Simulation summary

[DFT (PBEsol)] Hf₂NbO₆ [P3̄m1, trigonal], -1.5% biaxial strain in the (0001) plane: density of electronic states g(E) within roughly 0.2 eV on either side of the Fermi level = 0.614 states/eV per atom, energy relative to the unstrained structure = 4.214 meV/atom, mean in-plane normal stress in the tension-positive convention = -4.669 GPa
[GFN1-xTB (tight binding)] AlGa₃P₄ [P4̄3m, cubic], +1.5% biaxial strain in the (001) plane: average volume per atom = 22.5 A^3/atom
[DFT (PBE)] GeTiO₄ [P4̄2₁m, tetragonal], +0.8% biaxial strain in the (001) plane: average volume per atom = 10.3 A^3/atom
[PBE+D3(BJ)+U] LaCeBr₆ [P6̄, hexagonal], -2% uniaxial strain along [11-20]: maximum atom-resolved spin moment = 0.991 μ_B
[RPBE] Re₂SeS₃, sheet: formation energy per atom = -0.26 eV atom⁻¹
[DFT (PBE)] LaMnSi₂ [Cmcm, orthorhombic]: net spin moment = 0.48 Bohr magnetons per atom; vs experiment: net moment 0.45 μB/atom (extrapolated to infinite field, at 4.2 K, by magnetic measurements, on a polycrystal)
[DFT (PBE)] zinc-blende CdTe [F-43m], at 1 GPa: directionally averaged hole effective mass (harmonic mean) = 0.148 m₀; vs experiment: CdTe (zincblende, F-43m) at ambient pressure: hole mass 0.63 m_e (300 K)
[DFT (PBE)] SrMg₂N₂ [P3̄m1, trigonal], -3.6% biaxial strain in the (0001) plane, other dimensions held: minimum optical phonon frequency ω_min at the Γ point (imaginary modes negative) = 140.9 cm⁻¹, mean high-frequency relative permittivity = 6.014, polarization-averaged long-wavelength refractive index = 2.452
[DFT (PBE)] Mn3Co3Pt2 [P-4m2], +1% uniaxial strain along [001], other dimensions held: density of electronic states g(E) within roughly 0.2 eV on either side of the Fermi level = 1.448 states/eV per atom, spin polarisation in the vicinity of the Fermi level = -11.64 %, maximum atom-resolved spin moment = 3.301 μ_B, energy relative to the unstrained structure = 0.586 meV/atom, σ (uniaxial, tension positive) = 1.491 GPa
[DFT (r2SCAN)] W₆Ir₅Pt [Pmm2, orthorhombic]: average volume per atom = 15.0 A^3/atom
[DFT (PBEsol)] Na₄IrO₄ [I4/m, tetragonal], at 5 GPa: relative volume variation = -7.197 %
[DFT (PBE)] InGa₃N₄ [P3m1, trigonal], on the lattice of InAl3N4: electron effective mass m* = 0.13 m₀